| compound | space group | case | functional | remark | result | measured |
|---|---|---|---|---|---|---|
| C5FeS5 | C2/c | at 4 GPa | rVV10 | - | volume 18 Å³ per atom | - |
| elpasolite Cs2KGaF6 | - | +3% uniaxial strain along [001] | HSE06 | - | mean electron effective mass 0.47 electron masses | - |
| YZnPb | P63/mmc, hexagonal | -2.25% biaxial strain in the (11-20) plane, other dimensions held | HSE06 | - | density of states within about 0.4 eV of the Fermi level 0.137 states/eV per atom | - |
| alpha-WB | I41/amd, tetragonal | - | PET-OMat-S (machine-learned potential) | - | volume 11 Å³ per atom | volume = 10.27 Å³/atom (diffraction) |
| NiSbSe4 | C2/m, monoclinic | at 1 GPa | r2SCAN+rVV10 | - | longest distance from Se to its first shell of neighbours 2.438 Å; change in volume -2.511 % | - |
| NbOBr3 | Aem2, orthorhombic | - | r2SCAN+D3(BJ) | - | calculated smallest direct gap 2.234 eV | - |
| AgMnTiSe4 | C2/m, monoclinic | on the lattice of AgMnTiS4 | HISS | - | calculated band gap 0.0 eV | - |
| NaHg2GaSe3S | Cm | - | evGW0@r2SCAN | - | calculated band gap 1.2 eV | - |
| ZnInGaSe3Te | P1, triclinic | +1.2% uniaxial strain along [100] | r2SCAN | - | volume 28 Å³ per atom | - |
| BaGa2GeO6 | R-3, rhombohedral | - | DD-r2SCANH | - | calculated smallest direct gap 6.756 eV | - |
| CaMg2S3 | C2/m, monoclinic | - | r2SCAN | - | formation energy -1.9 eV per atom | - |
| BaSrSn2H12 | R-3m, rhombohedral | - | SevenNet-0 (machine-learned potential) | without LO-TO splitting | highest zone-center phonon frequency 1675 cm⁻¹ | - |